DFT-PBEsol run on Cs2InCuO2 (C2/m), on the lattice of Cs2AgCuO2 finished: near-Fermi-level density of states (DOS, window half-width ≈ 0.2 eV) = 0.271 states/eV per atom, VRH shear modulus G = 4.90 GPa, polycrystalline Young's modulus (Hill) = 13.53 GPa, Poisson's ratio νH in the Hill approximation = 0.380, vL (polycrystal) = 2.287 km s⁻¹, aggregate shear-wave velocity VS = 1.007 km s⁻¹
r2SCAN+D3(BJ) run on tetragonal silicon tetrafluoride (SiF4) (I4/mmm, no. 139), at p = 2 GPa (remark: doubtful) finished: volume per atom = 9.7 Å³ per atom; vs measured: SiF4 (I-43m) at ambient pressure: volume = 15.83 Å³/atom (diffraction)
PBE+D3(BJ) run on tetragonal NaI3 (I4/mmm, no. 139) finished: volume per atom = 37.4 Å³ per atom
HSE06@PBE run on HfGeO4 (Cmmm), +3% biaxial strain in the (001) plane, other dimensions held finished: calculated minimum direct band gap = 3.283 eV
PBE+D3 run on Sn2GeGa (Cm) finished: formation energy = 0.07 eV/atom
PET-OMat-S (machine-learned potential) run on tetragonal PbGe4S5 (I4/mmm, no. 139) finished: volume per atom = 22.3 Å³ per atom
rev-vdW-DF2 run on monoclinic HfPtPd2Ge2 (P2/m, no. 10), [100], [010] shear strain component = +1.2% finished: near-Fermi-level density of states (DOS, window half-width ≈ 0.4 eV) = 0.558 states/eV per atom
WC run on monoclinic TaVS5 (P2/m, no. 10) finished: near-Fermi-level density of states (DOS, window half-width ≈ 0.4 eV) = 0.411 states/eV per atom
PBEsol+D3(BJ) run on rocksalt strontium selenide, at p = 2 GPa finished: calculated band-gap energy = 1.87 eV; vs measured: SrSe (NaCl structure, Fm-3m) at ambient pressure: band gap = 3.81 eV (2 K, indirect, X-Gamma)
SevenNet-l3i5 (machine-learned potential) run on tetragonal ordered Sn0.25Si0.25Ge0.5 (P-4m2, no. 115), under biaxial strain of +0.75% in the (100) plane finished: elastic strain energy = 0.883 meV/atom, mean biaxial stress (tension positive) = 0.746 GPa
DFT-PBEsol run on CSiO4 (F-43m) finished: electron effective mass m* = 0.65 m_0
DFT (LDA) run on monoclinic zirconium tetrachloride (ZrCl4) (P2/c, no. 13) (remark: doubtful) finished: electron effective mass m* = 3.10 m_0
DFT-PBE run on tetragonal K5Sr2Sb3 (I4/mmm, no. 139) finished: electron effective mass m* = 0.15 m_0
DFT-PBE run on tetragonal ordered Sc0.125In0.125Ga0.5Al0.25N (I-4m2, no. 119) finished: volume per atom = 12.3 Å³ per atom
PBE+D3(BJ) run on W3MoSe8 (Imm2), +0.5% biaxial strain in the (001) plane finished: harmonic average of the effective mass of holes over crystal directions = 0.872 m_0, elastic strain energy = 0.349 meV/atom, mean biaxial stress (tension positive) = 0.669 GPa
PBE0@PBE run on hexagonal zinc sulphide (ZnS) (P6_3mc, no. 186), using the ZnSe cell parameters finished: calculated minimum direct band gap = 3.172 eV; vs measured: unstrained ZnS (sphalerite, F-43m): band gap = 3.6 eV
SCAN run on CrSSe (P3m1) finished: magnetic moment = 0.75 Bohr magnetons per atom
rev-vdW-DF2 run on HfPtS4 (P2/m) finished: volume per atom = 20.3 Å³ per atom
PBE+D3(BJ) run on Mo2S3Se (P3m1) finished: a = 3.179 Å, length of lattice vector c = 12.22 Å, volumetric mass density = 5.700 g/cc, mean NN distance = 2.421 Å, minimum distance from Mo to its nearest neighbors = 2.397 Å, maximum distance from Mo to its first-shell neighbors = 2.517 Å
DFT-PBE run on cubic PbSrTi2O6 (Fm-3m, no. 225) (remark: doubtful) finished: harmonic average of the effective mass of holes over crystal directions = 1.581 m_0
DFT-PBE run on tetragonal CePdGa6 (P4/mmm, no. 123) finished: largest local magnetic moment (spin contribution) = 0.553 μ_B
rigid-ion Morse (force field) run on MgNiFe4O8 (R3m), +1.12% shear strain between [11-20] and [0001] finished: elastic strain energy = 0.219 meV/atom, τ_shear = 0.610 GPa
DFT-r2SCAN run on LaTaO4 (Cmc21), +4.5% shear strain between [100] and [010] finished: calculated minimum direct band gap = 3.944 eV
DFT (LDA) run on rhombohedral ordered Ga0.5Al1.5O3 (R32, no. 155), R32 chemical order, 38% hetero-pairs finished: calculated band-gap energy = 4.58 eV; vs measured: Ga0.5Al1.5O3 (alloy, R-3c): band gap = 7.88 eV (film, XPS energy-loss onset)
TPSS run on rhombohedral zinc silicon nitride (ZnSiN2) (R-3m, no. 166), using the ZnGeN2 cell parameters finished: calculated band-gap energy = 1.71 eV
DFT-r2SCAN run on tetragonal HfCoNiSi2 (I-4m2, no. 119), under biaxial strain of -2.4% in the (001) plane (remark: doubtful) finished: elastic strain energy = 14.63 meV/atom
B3PW91 run on monoclinic ordered Sn0.125Si0.875 (Pm, no. 6) finished: calculated band-gap energy = 0.99 eV
WC run on tantalum ditelluride (TaTe2), 2D sheet, using the PtTe2 cell parameters finished: calculated band-gap energy = 0.00 eV
DFT (LDA) run on tetragonal K2Na2OBr2 (I4/mmm, no. 139) finished: calculated minimum direct band gap = 0.964 eV
DFT-PBEsol run on Na3OCl (Pm-3m), +2% biaxial strain in the (111) plane, other dimensions held finished: mean NN distance = 2.455 Å, minimum distance from O to its nearest neighbors = 2.271 Å, maximum distance from O to its first-shell neighbors = 2.271 Å
DFT-PBE run on InGaS3 (R3c), +1.6% biaxial strain in the (0001) plane, other dimensions held finished: mean NN distance = 2.453 Å, minimum distance from S to its nearest neighbors = 2.412 Å, maximum distance from S to its first-shell neighbors = 2.726 Å
DFT (LDA) run on hexagonal nickel ditelluride (NiTe2) (P6_3/mmc, no. 194) (remark: doubtful: it includes the strain energy of another functional's geometry) finished: ΔE relative to Pa-3 = 84.84 meV/atom